Computed values

Calculations on Ga$_{3}$InSe$_{4}$ [P3m1] with GW (G0W0 from PBE) yield a theoretical energy band gap of 1.35 eV.

In the lab, unstrained CdS (sphalerite, F-43m) shows a band gap of 2.4 eV. Calculations on zinc-blende CdS [F-43m] (+2% uniaxial strain along [001], other dimensions held) with GW (G0W0 from PBE) yield a theoretical energy band gap of 1.85 eV.

Calculations on SiGa [P63mc] (at 2 GPa) with MS2 yield a theoretical energy band gap of 0.00 eV.

Calculations on Ge$_{2}$N$_{4}$Si [Cc] with HSE06@PBE yield a theoretical energy band gap of 4.17 eV.

With PBE, we obtain for VAl2 [I4/mmm] (remark: not the ground state) a theoretical energy band gap of 0.00 eV.

With HSE03, we obtain for GeO$_{8}$SiZn$_{4}$ [I$\bar{4}$] a theoretical energy band gap of 4.03 eV.

Calculations on SSeZn$_{2}$ [P3m1] with HSE06@PBE yield a theoretical energy band gap of 2.41 eV.

Calculations on BiCuTe$_{2}$ [P$\bar{4}$m2] with MS2 yield a theoretical energy band gap of 0.00 eV.

Calculations on Al$_{2}$InSb$_{3}$ [I$\bar{4}$m2] with HSE06 yield a theoretical energy band gap of 1.49 eV.

Calculations on HfO$_{4}$Sn [P4/mmm] (under 8 GPa pressure) with GW (G0W0 from LDA) yield a theoretical energy band gap of 2.37 eV.

Calculations on a 2D form of BiSbTe$_{3}$ (biaxial strain ε$_{∥}$ = -3%) with HSE06@PBE (remark: doubtful: the step to a band edge, which was taken from another method's bands, may not hold here) yield a theoretical energy band gap of 1.32 eV.

With LDA, we obtain for Pb$_{2}$STe [R$\bar{3}$m] a theoretical energy band gap of 0.52 eV.

With PBEsol, we obtain for GeO$_{6}$SiSn [P2] a theoretical energy band gap of 2.72 eV.

Calculations on IrPt$_{3}$Si$_{4}$ [Cm] with vdW-DF2 yield a theoretical energy band gap of 0.00 eV.

Calculations on LiPSe$_{2}$ [Cm] with HSE06 yield a theoretical energy band gap of 0.53 eV.

Calculations on BiHfLiO$_{6}$Ti [F$\bar{4}$3m] with HSEsol yield a theoretical energy band gap of 2.37 eV.

In experiments on unstrained AgCuS (room-temperature orthorhombic (beta), Cmc21), the band gap is 0.9 eV (optical diffuse reflectance). With PBEsol, we obtain for AgCuS [Cmcm] (+2.4% axial strain along [100] at fixed cross-section) a theoretical energy band gap of 0.33 eV.

Calculations on GeO$_{4}$Si [Cmmm] (+3% [010] uniaxial strain) with HSE06 yield a theoretical energy band gap of 4.41 eV.

With PBEsol, we obtain for GeN$_{4}$Si$_{2}$ [P2$_{1}$/m] ((001) biaxial strain, ε = +3%) a theoretical energy band gap of 3.23 eV.

With HSE06@PBE, we obtain for Cd$_{2}$SSe [I2$_{1}$2$_{1}$2$_{1}$] a theoretical energy band gap of 1.58 eV.

Calculations on AlAsInP [P3m1] ((0001) biaxial strain, ε = +1%) with PBEsol yield a theoretical energy band gap of 1.11 eV.

With HSE06@PBE, we obtain for Al$_{2}$GaNP$_{2}$ [Imm2] a theoretical energy band gap of 1.64 eV.

Calculations on InN$_{2}$Sc [P4/mmm] with PW91 yield a theoretical energy band gap of 0.43 eV.

With PBEsol, we obtain for In3Ga2Al3N8 [P3m1] a theoretical energy band gap of 0.59 eV.

With HSE06@PBE, we obtain for Rb2S3 [Cmc21] (-1% biaxial strain in the (100) plane) a theoretical energy band gap of 2.30 eV.

Calculations on N$_{5}$Sc$_{3}$Y$_{2}$ [I4/mmm] with PBEsol yield a theoretical energy band gap of 0.00 eV.

As measured, unstrained CrCuO2 (R-3m) has a band gap of 3.2 eV. With HSE06, we obtain for CrCuO$_{2}$ [C2/m] ((001) biaxial strain, ε = -0.5%) a theoretical energy band gap of 3.21 eV.

Experimentally, ZrSe2 (P-3m1) has a band gap of 1.18 eV. Calculations on 1T-ZrSe2 [P-3m1] with HSE03 yield a theoretical energy band gap of 0.79 eV.

With PBE, we obtain for CCr$_{4}$Mo$_{4}$N$_{7}$ [P3m1] ((0001) biaxial strain, ε$_{∥}$ = +2.4%, ε$_{⊥}$ = 0) (remark: doubtful) a theoretical energy band gap of 0.00 eV.

With HSE06@PBE, we obtain for WMo3S6Se2 [P-6m2] (+2.25% uniaxial strain along [11-20]) (remark: doubtful: the k-points may have missed a band edge, or a crossing of bands) a theoretical energy band gap of 1.22 eV.

Calculations on GeO$_{6}$Si$_{2}$ [C2] (+0.8% [001] uniaxial strain) with PBE yield a theoretical energy band gap of 4.59 eV.

With PBE0@PBE, we obtain for ClF$_{2}$K [R$\bar{3}$m] a theoretical energy band gap of 6.06 eV.